{"formula": "diamond-cubic germanium", "xc": "PBEsol", "average distance from each atom to its closest neighbor [Å]": 2.462, "a [Å]": 5.687, "mean distance d_avg of the 4 nearest atoms from the Ge site [Å]": 2.462, "observed": "a = 5.646 Å (cubic)"}
{"formula": "TiSTe", "sg": "P3m1, trigonal", "xc": "PBE+rVV10L", "V/N [Å³ per atom]": 23.2}
{"formula": "ordered Hf₀.₅Zr₀.₅O₂", "sg": "P2₁/m, monoclinic", "case": "+0.5% uniaxial deformation along [100]", "xc": "LDA", "remark": "doubtful", "direction-averaged hole mass m_h (harmonic mean) [m_e]": 1.191}
{"formula": "Rb2Li2TeSe3", "sg": "P3m1", "case": "at 0.5 GPa", "xc": "HSE06@PBE", "calculated minimum direct band gap [eV]": 1.431}
{"formula": "ScSi₂TaO₈", "sg": "I4̄m2, tetragonal", "case": "biaxial ε_∥ = -0.75%, (110) plane", "xc": "PBEsol", "V/N [Å³ per atom]": 10.3}
{"formula": "SnSeTe", "sg": "P63mc", "xc": "vdW-DF-C09", "calculated band gap E_g [eV]": 0.00}
{"formula": "Cs6OCl4", "sg": "R-3c", "case": "-1% biaxial strain in the (0001) plane", "xc": "HSE06@PBE", "calculated band gap E_g [eV]": 3.38}
{"formula": "ZrHfAl₄C₅", "sg": "R3m, rhombohedral", "case": "biaxial ε_∥ = -2%, (0001) plane", "xc": "PBEsol", "relative change in the (0001) interplanar spacing [%]": 0.914}
{"formula": "BiNb₆Sb", "sg": "Pm3̄, cubic", "case": "biaxial ε_∥ = -1%, (001) plane", "xc": "PBE", "remark": "doubtful", "D(E) averaged from about 0.2 eV below to about 0.2 eV above E_F [states/eV per atom]": 0.443}
{"formula": "Sn₈ZnFe", "sg": "C222, orthorhombic", "xc": "PBEsol", "remark": "doubtful: it includes the strain energy of another functional's geometry", "formation enthalpy [eV per atom]": -0.01}
{"formula": "PtK₂C₂", "sg": "P3̄m1, trigonal", "case": "[112̄0], [11̄00] shear strain component = +5.4%", "xc": "HSE06@PBE", "calculated band gap E_g [eV]": 1.61}
{"formula": "MoSi4C5", "sg": "P3m1", "case": "-1.5% uniaxial strain along [0001]", "xc": "PBEsol", "V/N [Å³ per atom]": 10.7}
{"formula": "AlGaInN₃", "sg": "P3m1, trigonal", "case": "-2.25% biaxial strain in (0001), no Poisson relaxation", "xc": "LDA", "calculated minimum direct band gap [eV]": 0.795}
{"formula": "MgBNi₃", "sg": "Pm3̄m, cubic", "xc": "revTPSS", "V/N [Å³ per atom]": 11.1}
{"formula": "ordered In₀.₅Ga₀.₅Se", "sg": "P3̄m1, trigonal", "xc": "r2SCAN+rVV10", "V/N [Å³ per atom]": 27.0}
{"formula": "rutile (titanium dioxide)", "xc": "PET-OMAD-S (machine-learned potential)", "V/N [Å³ per atom]": 10.3, "observed": "volume = 10.38 Å³/atom (diffraction)"}
{"formula": "cubic indium phosphide", "sg": "F4̄3m, cubic", "case": "+2.4% uniaxial deformation along [001]", "xc": "rSCAN", "strain energy [meV/atom]": 2.710, "uniaxial stress σ (positive in tension) [GPa]": 1.555}
{"formula": "α-lithium aluminate", "case": "biaxial ε_∥ = +1.2%, (0001) plane", "xc": "HSE06@PBE", "calculated band gap E_g [eV]": 7.96}
{"formula": "magnesium titanate", "sg": "R3̄, rhombohedral", "case": "using the CdTiO₃ cell parameters", "xc": "PBEsol", "calculated band gap E_g [eV]": 3.40, "observed": "unstrained MgTiO3 (geikielite, R-3): band gap = 3.7 eV"}
{"formula": "ordered ScSbS₁.₅Te₁.₅", "case": "sheet", "xc": "AM05", "IP [eV]": 5.01}
{"formula": "VNbC2", "sg": "P-6m2", "xc": "r2SCAN", "D(E) averaged from about 0.2 eV below to about 0.2 eV above E_F [states/eV per atom]": 0.520, "avg. Fermi velocity v_F [10⁵ m/s]": 3.925}
{"formula": "PtNiCo₂Ge₂Si₂", "sg": "I4mm, tetragonal", "xc": "PBEsol", "energy per atom referenced to the Pmm2 atomic arrangement [meV/atom]": 4.947}
{"formula": "MnCrY₂O₆", "sg": "P6̄m2, hexagonal", "case": "biaxial ε_∥ = -2.4%, (101̄0) plane", "xc": "MACE-MPA-0 (machine-learned potential)", "strain energy [meV/atom]": 10.90, "average in-plane stress (σ_xx + σ_yy)/2 (tensile > 0) [GPa]": -5.784}
{"formula": "Rb2PtH6", "sg": "Fm-3m", "xc": "PBEsol", "bulk modulus B [GPa]": 16}
{"formula": "ordered Ba₀.₅Ca₀.₅AuSi", "sg": "Pmm2, orthorhombic", "xc": "PBE", "D(E) averaged from about 0.2 eV below to about 0.2 eV above E_F [states/eV per atom]": 0.561}
{"formula": "PbCa₂BaSe", "sg": "P4/mmm, tetragonal", "xc": "MACE-MPA-0 (machine-learned potential)", "c44 [GPa]": 6.57}
{"formula": "LaB₂", "sg": "P6/mmm, hexagonal", "case": "+3% biaxial strain in (112̄0), no Poisson relaxation", "xc": "PBEsol", "remark": "doubtful", "strain energy [meV/atom]": 22.44}
{"formula": "h-BN", "sg": "P63/mmc", "xc": "rev-vdW-DF2", "V/N [Å³ per atom]": 8.9, "observed": "volume = 9.04 Å³/atom (diffraction)"}
{"formula": "molybdenum phosphide", "sg": "P6₃/mmc, hexagonal", "xc": "PBEsol", "remark": "without LO-TO splitting", "highest optical phonon frequency at Γ [cm^-1]": 462, "observed": "MoP (P-6m2): highest zone-centre phonon = 409 cm⁻¹ (single crystal, Raman at room temperature)"}
{"formula": "Mg6SSe5", "sg": "R3", "xc": "r2SCAN", "m_e* [m_e]": 0.23}
{"formula": "Ni₃CoSi₈", "sg": "C2/m, monoclinic", "case": "+1.5% uniaxial deformation along [010]", "xc": "PBE", "D(E) averaged from about 0.4 eV below to about 0.4 eV above E_F [states/eV per atom]": 0.196}
{"formula": "Sn3STe2", "sg": "P3m1", "case": "P3m1 order with 17% unlike pairs", "xc": "PBE", "density ρ [g cm⁻³]": 5.930, "average distance from each atom to its closest neighbor [Å]": 3.082, "a [Å]": 4.400, "lattice parameter c [Å]": 21.49}